First-principles data

MACE-MPA-0 (machine-learned potential) gives monoclinic LaYTaNbO8 (space group C2) a K_0 of 130 GPa.
PBEsol+D3 gives a neutral Ga vacancy (next to 4 Sb) in Ga2Al3AsSb4 (space group Cm) (30-atom cell, from the pure elements) (remark: doubtful: it includes the strain energy of another functional's geometry) a ΔE_f of 2.25 eV.
DFT-PBE predicts that orthorhombic TaWN2 (space group Pmm2) has a density of states within about 0.4 eV of the Fermi energy of 0.401 states/eV per atom.
DFT-PBEsol gives a Fe-on-Cr substitution (Fe_Cr) in hexagonal Sr3CrN3 (space group P6_3/m) (1 out of 4) a density of states within about 0.4 eV of the Fermi energy of 0.312 states/eV per atom, a spin polarization near the Fermi level of -5.43 %, a cell spin magnetic moment of 1.911 μB and a highest spin magnetic moment among all atomic sites of 1.509 μB.
HSE06@PBE predicts that orthorhombic Cd2ZnS2Se (space group Imm2) has a theoretical direct gap E_g,dir of 2.081 eV.
Stillinger-Weber (force field) predicts that orthorhombic Cd2ZnSeTe2 (space group Imm2) has a K_0 of 51 GPa.
SevenNet-l3i5 (machine-learned potential) gives Al4GeO8 (space group C2/m) a V/N of 10.2 Å^3/atom.
SevenNet-l3i5 (machine-learned potential) gives a neutral F interstitial in KAuF4 (space group I4/mcm) (24-atom cell, from the pure elements) a ΔE_f of -0.15 eV.
DFT (LDA) predicts that a (010)-oriented monoclinic In3PAsSb surface (space group Cm) (4.4 Å thick film) has a theoretical electronic band gap of 1.43 eV.
DFT-PBEsol predicts that monoclinic ordered In0.2Ga0.8P0.2Sb0.8 (space group Cm) has a K_0 of 54 GPa.
DFT-PBE predicts that rhombohedral GaAlO3 (space group R-3) has a V/N of 9.4 Å^3/atom.
MACE-MPA-0 (machine-learned potential) predicts that a neutral Hf-on-Pt antisite in HfPtSi2 (space group Pmn21) (32-atom cell, from the pure elements) has a ΔE_f of 0.40 eV.
DFT-PBE predicts that orthorhombic InSe (space group Pnnm) has a lattice constant a of 4.943 Å, a b-axis lattice constant of 11.12 Å, a unit-cell parameter c of 4.186 Å, a ρ_calc of 5.595 g cm⁻³, a ⟨d_NN⟩ of 2.675 Å and an average distance between Se and its 3 nearest neighbours of 2.704 Å. As measured, InSe (phase not stated) has a density of 5.55 g/cm³.
DFT-PBE gives monoclinic TaNb2CN2 (space group Pm) an average distance between Ta and its 3 nearest neighbours of 2.181 Å and an average distance between Nb and its 3 nearest neighbours of 2.128 Å.
DFT-PBE gives a (100)-oriented tetragonal Sr2ZrSnO6 surface (space group I4/m) (5.8 Å thick film) a ⟨d_NN⟩ of 2.104 Å, a slab thickness between the outermost nuclei of 4.975 Å and a min. internuclear distance of 1.918 Å.
rev-vdW-DF2 gives a neutral Zn vacancy (14-fold site) in ScZn12 (space group C2/m) (26-atom cell, Zn-rich) (remark: doubtful: it includes the strain energy of another functional's geometry) a ΔE_f of 0.71 eV.
DFT-PBEsol gives a (11-20)-oriented hexagonal CoFe surface (space group P-6m2) (7.5 Å thick film) (remark: not the ground state) a work function of 4.17 eV.
r2SCAN+D4 predicts that alpha-LiGaO2 has a theoretical direct gap E_g,dir of 4.956 eV. Experiment gives LiGaO2 (Pna21) a band gap of 5.6 eV (powder, optical band gap).
revPBE gives a (100)-oriented orthorhombic ordered PdGe0.5Si0.5 surface (space group Pmn2_1) (3.5 Å thick film) (remark: doubtful: it includes the strain energy of another functional's geometry) a surface energy σ of 1.02 J m⁻².
DFT (LDA) gives a neutral Si vacancy (site 2 of 8) in Si8Ge7Sn (space group Cm) (48-atom cell) a cell spin magnetic moment of 0.000 μB and a highest spin magnetic moment among all atomic sites of 0.000 μB.
DFT-PBEsol predicts that a neutral missing Te atom (V_Te) in tetragonal ordered Cd0.5Zn0.5Te (space group P-4m2) (simulation box of 32 atoms) has an average nearest-neighbor outward relaxation at the defect site of -0.113 Å and a largest host-atom relaxation distance of 0.853 Å.
SevenNet-0 (machine-learned potential) gives Mn substituting for Li in CsLi2Cl3 (space group Cmcm) (1 in 8) a ΔE_sub of 2.34 eV.
DFT-r2SCAN predicts that orthorhombic ordered Ta0.5Nb0.5AsO5 (space group Pmc2_1) (remark: doubtful: it includes the strain energy of another functional's geometry) has an E_form of -2.18 eV/atom.
PET-MAD-S 1.6 (machine-learned potential) gives Sc5InN6 (space group Cmmm) an isotropic shear modulus μ (Hill approximation) of 148.5 GPa, a Young's modulus (Voigt–Reuss–Hill average) of 353.8 GPa, a Poisson's ratio (Voigt–Reuss–Hill average) of 0.191, a longitudinal wave speed c_L in a polycrystal of 8.740 km/s, a transverse wave speed c_T in a polycrystalline solid of 5.401 km/s and an elastic-constant Debye temperature T_D of 785.4 K.